Simulation summary

Hg₆CdS₇ in R3m by r2SCAN meta-GGA (remark: without LO-TO splitting) -> highest-frequency Γ mode without LO–TO splitting 287 cm⁻¹
Ca2RuN2 in I4/mmm by PET-MAD-S 1.6 (machine-learned potential) -> cell volume per atom 15.9 Å³/atom
AgMgCl₃ in P-31m, ε_biax = +2.4% in the (11-20) plane by HSE06 hybrid DFT -> calculated energy band gap 4.54 eV
SnAuLa in P6₃mc, ε_biax = +1% in the (0001) plane by GGA-PBEsol (remark: doubtful: the average over energy may be far from the value at the Fermi level itself, and can even change the other way) -> average DOS within approximately ±0.2 eV of the Fermi level 0.216 states/eV per atom
Ga₂AlPd₄Sc in P4/mmm by HSE06 hybrid DFT -> frequency of the lowest Γ-point optical mode (negative values denote imaginary frequencies) 75.77 cm⁻¹
HfNb₂TaC₄ in P3m1 by DFT-LDA -> average DOS within approximately ±0.2 eV of the Fermi level 0.499 states/eV per atom
MoLuN₃ in Ama2 by PET-MAD-S 1.6 (machine-learned potential) -> modulus of rigidity (Hill average) 63.78 GPa, Young's modulus (Voigt–Reuss–Hill average) 165.0 GPa, Voigt-Reuss-Hill Poisson ratio ν_VRH 0.294, polycrystalline longitudinal elastic wave velocity v_l 5.439 km s⁻¹, polycrystalline transverse sound velocity 2.939 km s⁻¹, elastic-constant Debye temperature T_D 404.5 K
Al₂IrRu₂Mo in I4mm by DFT-LDA (remark: doubtful: it includes the strain energy of another functional's geometry) -> formation enthalpy -0.56 eV per atom
ScY₂MgN in P4/mmm by GGA-PBEsol -> frequency of the lowest Γ-point optical mode (negative values denote imaginary frequencies) 116.2 cm⁻¹
SnHf3O8 in Immm by DFT-LDA (remark: doubtful: it includes the strain energy of another functional's geometry) -> formation enthalpy -3.35 eV per atom
Ti₂Ba₃S₆ in I4/mmm, ε_biax = -1% in the (001) plane by HSE06 hybrid DFT (remark: doubtful: the run may have ended in a false, metastable or unconverged electronic or spin state) -> average DOS within approximately ±0.4 eV of the Fermi level 0.455 states/eV per atom, spin polarization around the Fermi energy 39.86 %, maximum site-projected spin moment 0.222 Bohr magnetons
CuTaTi in P4/nmm, at a pressure of 3 GPa by vdW-DF-cx -> average DOS within approximately ±0.2 eV of the Fermi level 0.894 states/eV per atom
Al₈NiTi₂ in P4/mmm by PBEsol+DMFT -> largest local d moment surviving at long times in the paramagnet 0.163 Bohr magnetons, highest instantaneous on-site magnetic moment of the d electrons 1.655 Bohr magnetons, quasiparticle mass renormalization 1.116
ZnAlSbTe in R3m by DFT-LDA -> cell volume per atom 28.3 Å³/atom
InP₂O₄Br in P4/mmm by r²SCAN+D4 -> formation enthalpy -1.10 eV per atom
NbTaGe₂Si₂ in C2/m by r2SCAN meta-GGA -> electron-phonon interaction constant lambda 0.303, electronic mean free path ℓ at 300 K 12.25 nm
PdLaSi in I4₁md, +1.5% [110] uniaxial strain by OFR2 -> cell volume per atom 22.0 Å³/atom
Rh2AuGe in P4/mmm by GGA-PBEsol -> frequency of the lowest Γ-point optical mode (negative values denote imaginary frequencies) 13.36 cm⁻¹
Mg₂SrBaSeS₃ in Pmm2 by r2SCAN meta-GGA -> cell volume per atom 25.2 Å³/atom
GaCoFe₂ in F-43m by WC -> average DOS within approximately ±0.2 eV of the Fermi level 0.875 states/eV per atom, ⟨v_F⟩ 2.855 10⁵ m/s, spin polarization around the Fermi energy -41.20 %, maximum site-projected spin moment 2.555 Bohr magnetons
HgCdSeTe in Pm, -0.8% [001] uniaxial strain by r2SCAN meta-GGA (remark: doubtful: the gap is so narrow that the bands may be crossed or inverted) -> calculated minimum direct energy gap 0.086 eV
InGa2AlP4 in Pmm2 by rVV10 (remark: doubtful: it includes the strain energy of another functional's geometry) -> formation enthalpy -0.41 eV per atom
Cu₄NiCo in P2/m by r2SCAN meta-GGA -> average DOS within approximately ±0.4 eV of the Fermi level 0.524 states/eV per atom, spin polarization around the Fermi energy -38.89 %, max. Γ phonon freq. (computed cell) 278.2 cm⁻¹, maximum site-projected spin moment 1.973 Bohr magnetons, NiCu₂–CoCu₂ mixing energy (P-3m1 endmembers as reference) 1.053 meV/atom
Sc₂AsPSe₈ in P1 by HSE06+D3(BJ) -> calculated energy band gap 0.87 eV
Zn₃HgCdTe₅ in R3m by GGA-PBEsol (remark: without LO-TO splitting) -> highest-frequency Γ mode without LO–TO splitting 192 cm⁻¹
Zr₅Si in R32 by rMS-RPBEl -> cell volume per atom 21.4 Å³/atom
BNbO4 in I-4, on the lattice of BVO4 by GGA-PBEsol (remark: without LO-TO splitting) -> highest-frequency Γ mode without LO–TO splitting 1052 cm⁻¹
CuIrLaCa in Amm2 by PET-MAD-S 1.6 (machine-learned potential) -> frequency of the lowest Γ-point optical mode (negative values denote imaginary frequencies) 85.99 cm⁻¹
AlZr₂N in R-3m by HSE06 hybrid DFT (remark: without LO-TO splitting) -> highest-frequency Γ mode without LO–TO splitting 532 cm⁻¹
In₃AlMg₂Y₆ in I4mm by HSE06 hybrid DFT -> average DOS within approximately ±0.4 eV of the Fermi level 0.476 states/eV per atom
orthorhombic OsB2 in Pmmn, at 6 GPa by r2SCAN meta-GGA -> calculated energy band gap 0.00 eV; vs experimental value: OsB2 (orthorhombic, Pmmn) at ambient pressure: band gap = 0 eV (metallic, no gap)
Pb3ZnS3Se in P3m1 by DFT-LDA -> calculated minimum direct energy gap 1.219 eV